DFT results

compound & symmetry & case & experiment & functional & remark & result \\
\hline
YCo5 & P6/mmm & - & volume = 13.88 Å³/atom (diffraction) & DFT-PBE & - & volume per atom 13.7 Å^3/atom \\
CaZrO$_3$ & P3m1 & +2% biaxial strain in the (0001) plane & - & DFT-PBE & without LO-TO splitting & highest phonon wavenumber at q = 0 (without LO–TO splitting) 611 cm⁻¹ \\
In$_5$P$_2$As$_3$ & Imm2 & - & - & GFN1-xTB (tight binding) & - & min. optical phonon freq. at Γ (imag. as negative) 14.63 cm⁻¹ \\
Be$_3$CuO$_4$ & Amm2 & - & - & DFT-PBEsol & - & calculated bandgap energy 0.00 eV \\
Y2Sc4AlN7 & Imm2 & +3% uniaxial strain along [100], other dimensions held & - & DFT-PBE & - & mean NN distance 2.266 Å; distance from nitrogen to the closest atom in its first coordination shell 2.171 Å; longest N bond length in the first coordination shell 2.425 Å \\
TaWCo$_6$ & P4/mmm & -3.6% uniaxial strain along [110], other dimensions held & - & DFT-PBEsol & doubtful & net spin moment 0.00 μB per atom \\
AlB3N4 & Pmm2 & at 1.5 GPa & - & rev-vdW-DF2 & - & longest B bond length in the first coordination shell 1.499 Å; volume change -3.490 % \\
FePtNi & P3m1 & +2% biaxial strain in the (0001) plane & - & DFT (r2SCAN) & - & calculated bandgap energy 0.00 eV \\
α-cristobalite-like CO$_2$ & - & -1.2% biaxial strain in the (001) plane & - & DFT (r2SCAN) & - & conduction-band effective mass 0.87 mₑ \\
GaAlO$_3$ & Pm$\bar{3}$m & - & - & MS2 & - & enthalpy of formation -1.71 eV per atom \\
K$_2$NaCl$_3$ & I4/mmm & -2% biaxial strain in the (001) plane & - & DFT (r2SCAN) & - & conduction-band effective mass 0.45 mₑ \\
ScGa2In3N6 & C2/m & - & - & DFT-PBEsol & - & volume per atom 11.3 Å^3/atom \\
NaFeF3 & Cmcm & no spin & - & DFT-PBE & - & calculated bandgap energy 0.73 eV \\
LaLu2ScO6 & P3m1 & - & - & DFT-PBE & - & density 7.848 g/cc; mean NN distance 2.228 Å; lattice parameter a 3.637 Å; lattice parameter c 11.63 Å; average distance from the Lu site to its first coordination shell 2.264 Å \\
Ga$_4$P$_2$AsSb & P$\bar{4}$2m & - & - & PBE0 & - & calculated bandgap energy 1.57 eV \\
La$_2$AlNiO$_6$ & P4/mmm & - & - & MACE-MPA-0 (machine-learned potential) & - & min. optical phonon freq. at Γ (imag. as negative) 68.23 cm⁻¹ \\
In2GaAs3 & Imm2 & - & - & DFT (r2SCAN) & doubtful: it includes the strain energy of another functional's geometry & enthalpy of formation -0.40 eV per atom \\
zinc-blende CdS & F-43m & - & - & DFT (r2SCAN) & - & energy relative to wurtzite 2.57 meV atom⁻¹ \\
AuZn2Ga2 & Ccc2 & - & - & TPSS & doubtful: the k-mesh, or the interpolation on it, may be too coarse & electronic DOS in a window of about ±0.2 eV centered on the Fermi energy 0.306 states/eV per atom \\
MgGeO$_2$ & P4/nmm & - & - & DFT (r2SCAN) & - & calculated bandgap energy 1.31 eV \\
Zr$_3$Si$_3$N$_8$ & P$\bar{6}$ & - & - & BLYP & doubtful: it includes the strain energy of another functional's geometry & enthalpy of formation -1.27 eV per atom \\
Mn3InC & Pm-3m & on the lattice of Ti3InC & - & DFT-PBEsol & - & electronic DOS in a window of about ±0.2 eV centered on the Fermi energy 0.713 states/eV per atom; spin polarization P close to the Fermi level -39.45 %; maximum spin magnetic moment on a single atom 3.171 μB; unscreened plasma energy averaged over polarisation directions 3.215 eV; ρ × λ (directional average) 14.98 10⁻¹⁶ Ω m² \\
GaInY$_2$N$_4$ & P4/mmm & - & - & DFT-PBE & doubtful & electronic DOS in a window of about ±0.2 eV centered on the Fermi energy 0.062 states/eV per atom \\
Ga4Te2SeS & P3m1 & - & - & PBE+D3(BJ) & - & min. optical phonon freq. at Γ (imag. as negative) 20.00 cm⁻¹ \\